Computed values

crystal & space group & system & functional & remark & computed band gap [eV] & measured \\
\hline
CsTlPdSe$_2$ & Imm2 & - & HSE06 & - & 1.3 & - \\
Nb3V & Cmcm & -3% uniaxial strain along [001], other dimensions held & PBEsol & - & 0.0 & - \\
ordered Ba$_{0.5}$Ca$_{0.5}$Ta$_{0.5}$Nb$_{0.5}$O$_3$ & F$\bar{4}$3m & +3% [001] uniaxial strain, lateral dimensions fixed & PBEsol & - & 0.0 & - \\
K$_2$PbCl$_4$ & C2/m & - & r2SCANh & - & 4.5 & - \\
KTlAu$_2$I$_4$ & I222 & -1.2% equibiaxial strain in (010) & WC & - & 2.5 & - \\
BeHg$_3$S$_4$ & P$\bar{4}$3m & +1.2% equibiaxial strain in (001) & M06-SX & - & 1.5 & - \\
LuRbO2 & R-3m & on the lattice of LuAuO2 & HSE06 & - & 1.4 & - \\
Mg2NiO4 & Imma & - & HSE06 & - & 2.0 & - \\
L12 FePt3 & Pm-3m & +1.6% uniaxial strain along [111] & mBEEF & not the ground state & 0.0 & - \\
Nb6GaGe & Pm-3 & - & HSE06 & - & 0.0 & - \\
HgAsP & R3m & - & r²SCAN & - & 1.0 & - \\
Au$_8$Cd$_3$ & C2/m & - & HSE06 & - & 0.0 & - \\
CdGe2O2Cl2 & C2/m & - & TASK & - & 3.5 & - \\
ScNbO$_4$ & Cmmm & +1.6% uniaxial strain parallel to [100] & GW (G0W0 from r2SCAN) & - & 3.6 & unstrained ScNbO4 (monoclinic wolframite-type, P2/c): band gap = 4.8 eV (powder, UV-vis diffuse reflectance) \\
MgCu2TiTe4 & Pmm2 & - & HSE06 & - & 1.0 & - \\
MnOF & P41212 & - & HSE06 & not the ground state & 2.2 & - \\